Simulation summary

ZrPtPdMg (F-43m, cubic)
functional: SevenNet-0 (machine-learned potential)
cell volume per atom: 17.7 Å3/atom

La₂PTe (P4/mmm, tetragonal)
functional: DFT-LDA
calculated band gap Eg: 0.00 eV

RbScO₂ (P6₃/mmc, hexagonal)
functional: WC
calculated direct band gap: 3.850 eV

Y₂Zr₂ZnCd₃ (I4mm, tetragonal)
functional: PET-MAD-S 1.6 (machine-learned potential)
formation energy from the elements: -0.22 eV atom⁻¹

K3TeO4Cl (P-43m)
functional: HSE06 hybrid DFT
calculated band gap Eg: 5.07 eV

BaGaSb (P3m1, trigonal)
functional: PET-OMAD-S (machine-learned potential)
formation energy from the elements: -0.67 eV atom⁻¹

scheelite-type yttrium arsenate
functional: HSE06 hybrid DFT
cell volume per atom: 11.6 Å3/atom
experiment: YAsO4 (I41/amd): volume 12.40 Å³/atom (diffraction)

RhAl7 (P4/mmm)
functional: HSE06 hybrid DFT
remark: without LO-TO splitting
top zone-centre optical mode: 360 cm^-1

TlInBi₂S₄ (R-3m, rhombohedral), 1 + 1 superlattice
functional: r2SCAN meta-GGA
remark: doubtful: the gap is so narrow that the bands may be inverted
hole effective mass (harmonic mean over directions): 0.186 m_0

BaSbBiO₆ (P312, trigonal)
functional: GGA-PBEsol
isotropic shear modulus μ (Hill approximation): 35.28 GPa
isotropic Young's modulus in the Voigt–Reuss–Hill (VRH) scheme: 92.70 GPa
elastic stiffness constant C11: 175.6 GPa
elastic stiffness constant C12: 91.31 GPa
elastic stiffness constant C13: 46.74 GPa

MoMnFeAl (P4mm, tetragonal), +1.2% biaxial strain in the (100) plane
functional: MS1
cell volume per atom: 12.7 Å3/atom

SrPd2P2 (P4/mmm)
functional: HSE03+SOC
electronic density of states near the Fermi level (within about 0.2 eV): 0.280 states/eV per atom

NaLiRb2S2 (C2)
functional: HSE06 hybrid DFT
calculated band gap Eg: 2.93 eV

In₂Al₂N₃As (Cmm2, orthorhombic), at 3 GPa
functional: PET-OMat-S (machine-learned potential)
remark: without LO-TO splitting
top zone-centre optical mode: 613 cm^-1

LiBa₂AgBi₂ (P-6m2, hexagonal)
functional: r2SCAN meta-GGA
formation energy from the elements: -0.92 eV atom⁻¹

Sr₂Ir₂AlSi (P4mm, tetragonal)
functional: TM
electronic density of states near the Fermi level (within about 0.2 eV): 0.501 states/eV per atom